Computed values

DFT (PBE) run on gamma-MgH2 [Pbcn], +1% biaxial strain in the (001) plane (remark: without LO-TO splitting) finished: highest optical phonon frequency at Γ = 1435 1/cm
DFT (PBEsol) run on trigonal TiMoN₂ [P3̄m1] finished: cell parameter a = 2.833 Å, c-axis length = 5.530 Å, density = 7.421 g/cc, mean nearest-neighbor separation = 2.128 Å, minimum first-shell coordination distance d_min of N = 2.114 Å, maximum distance from N to its first-shell neighbors = 2.170 Å
revPBE run on Au2AlSn [P-6m2], -0.75% uniaxial strain along [0001] finished: average volume per atom = 21.8 A^3/atom
DFT (PBEsol) run on rhombohedral ZrNbCN [R3m], -1% biaxial strain in the (0001) plane finished: average volume per atom = 11.3 A^3/atom
PBE+U run on monoclinic V₂Ni₂O₃F₉ [C2] finished: highest spin magnetic moment among all atomic sites = 1.850 μB
hybrid DFT (HSE06) run on tetragonal ordered Zr₀.₅Ti₀.₅O₂ [I4̄m2] finished: calculated lowest direct bandgap = 4.075 eV [measured: Zr0.5Ti0.5O2 (alloy, Pbcn): band gap = 3.65 eV (diffuse reflectance at room temperature)]
DFT (LDA) run on α-quartz silica, -2.4% uniaxial strain along [0001] finished: calculated lowest direct bandgap = 5.830 eV [measured: unstrained SiO2 (P42/mnm): optical gap = 8.75 eV (single crystal, 290 K, optical absorption threshold)]
DFT (PBE) run on tetragonal Ti₃Pt₃Ge₂Si [I4̄m2] finished: average volume per atom = 17.6 A^3/atom
DFT (PBE) run on monoclinic Sc₆InN₇ [C2/m], +4.5% shear strain between [010] and [100] finished: calculated lowest direct bandgap = 1.063 eV
HSE06@PBE run on SnGeSb4Se8 [Cm], +1.5% uniaxial strain along [100] finished: calculated lowest direct bandgap = 0.456 eV
DFT (PBE) run on rhombohedral Hf₂Ti₂CN₃ [R3m], +1% biaxial strain in the (0001) plane finished: average volume per atom = 11.1 A^3/atom
DFT (PBE) run on B2 AgZn finished: average volume per atom = 16.1 A^3/atom [measured: volume = 15.72 Å³/atom (diffraction)]